Simulation summary

compound & symmetry & expt. & functional & remark & result \\
\hline
MnO$_{2}$ (manganese(IV) oxide) & Fd-3m, #227 & MnO2 (P42/mnm): ordered moment = 2.34 μB (for Mn) & DFT (PBEsol) & not the ground state & isotropic shear modulus μ (Hill approximation) 69.45 GPa; Young's modulus (Voigt–Reuss–Hill average) 172.3 GPa; elastic tensor component C$_{11}$ 175.2 GPa; elastic tensor component C$_{12}$ 78.34 GPa; elastic tensor component C$_{44}$ 88.43 GPa; largest local magnetic moment (spin contribution) 2.812 μ_B \\
elemental silicon-III & - & Si (Fd-3m): shear modulus = 65.97 GPa (298 K, quasi-isotropic), Poisson's ratio = 0.27 (single crystal, in (100) plane), Vickers hardness = 12 GPa, longitudinal speed of sound = 9.2 km/s; Si (phase not stated): Young's modulus = 164 GPa (polycrystal, indentation modulus, as-grown fluidized-bed granules, nanoindentation) & spline MEAM (force field) & - & isotropic shear modulus μ (Hill approximation) 108.0 GPa; Young's modulus (Voigt–Reuss–Hill average) 277.1 GPa; energy relative to the diamond cubic phase 75.50 meV atom⁻¹; Voigt-Reuss-Hill Poisson ratio ν$_{VRH}$ 0.283; H$_{V}$ (empirical estimate) 16.31 GPa; aggregate compressional wave velocity V$_{P}$ 11.42 km/s \\
NbRuO$_{4}$ & P2$_{1}$/c, #14 & - & SevenNet-0 (machine-learned potential) & - & isotropic shear modulus μ (Hill approximation) 65.72 GPa; Young's modulus (Voigt–Reuss–Hill average) 180.3 GPa; Voigt-Reuss-Hill Poisson ratio ν$_{VRH}$ 0.372; aggregate compressional wave velocity V$_{P}$ 6.911 km/s; shear sound speed (polycrystalline) 3.124 km/s; elastic-constant Debye temperature T$_{D}$ 477.4 K \\
HfNiSi & F-43m & - & PET-OMat-S+D3(BJ) (machine-learned potential) & - & isotropic shear modulus μ (Hill approximation) 97.57 GPa; Young's modulus (Voigt–Reuss–Hill average) 244.6 GPa; elastic tensor component C$_{11}$ 306.9 GPa; elastic tensor component C$_{12}$ 94.85 GPa; elastic tensor component C$_{44}$ 92.29 GPa; Voigt-Reuss-Hill Poisson ratio ν$_{VRH}$ 0.254 \\
Sc$_{2}$BGe$_{2}$ & I4/mmm, #139 & - & SevenNet-0 (machine-learned potential) & doubtful: it relaxed to a cell whose proportions differ from the given one's by over 8% & isotropic shear modulus μ (Hill approximation) 10.30 GPa; Young's modulus (Voigt–Reuss–Hill average) 29.36 GPa; elastic tensor component C$_{11}$ 79.73 GPa; elastic tensor component C$_{12}$ 77.34 GPa; elastic tensor component C$_{13}$ 37.92 GPa; elastic tensor component C$_{33}$ 119.3 GPa \\
half-Heusler niobium iron antimonide & - & - & r2SCAN meta-GGA & - & isotropic shear modulus μ (Hill approximation) 88.80 GPa; Young's modulus (Voigt–Reuss–Hill average) 228.8 GPa; elastic tensor component C$_{11}$ 342.2 GPa; elastic tensor component C$_{12}$ 98.55 GPa; elastic tensor component C$_{44}$ 71.72 GPa \\
TaSiC$_{2}$ & P6$_{3}$mc, #186 & - & PET-OMat-S (machine-learned potential) & - & isotropic shear modulus μ (Hill approximation) 82.33 GPa; Young's modulus (Voigt–Reuss–Hill average) 215.8 GPa; elastic tensor component C$_{11}$ 342.4 GPa; elastic tensor component C$_{12}$ 122.2 GPa; elastic tensor component C$_{13}$ 90.72 GPa; elastic tensor component C$_{33}$ 419.9 GPa \\
Ba$_{4}$ICl$_{7}$ & Pm, #6 & - & PET-OMat-S (machine-learned potential) & - & isotropic shear modulus μ (Hill approximation) 9.47 GPa; Young's modulus (Voigt–Reuss–Hill average) 25.44 GPa; Voigt-Reuss-Hill Poisson ratio ν$_{VRH}$ 0.343; aggregate compressional wave velocity V$_{P}$ 3.155 km/s; shear sound speed (polycrystalline) 1.542 km/s; elastic-constant Debye temperature T$_{D}$ 162.2 K \\